Measurements on unstrained TiTe2 (P-3m1) find a volume of 26.76 Å³/atom (diffraction). With vdW-DF2, we obtain for 1T-titanium(IV) telluride (P-3m1, no. 164) (+0.5% uniaxial strain parallel to [11-20]) a V/N of 31.4 Å3/atom.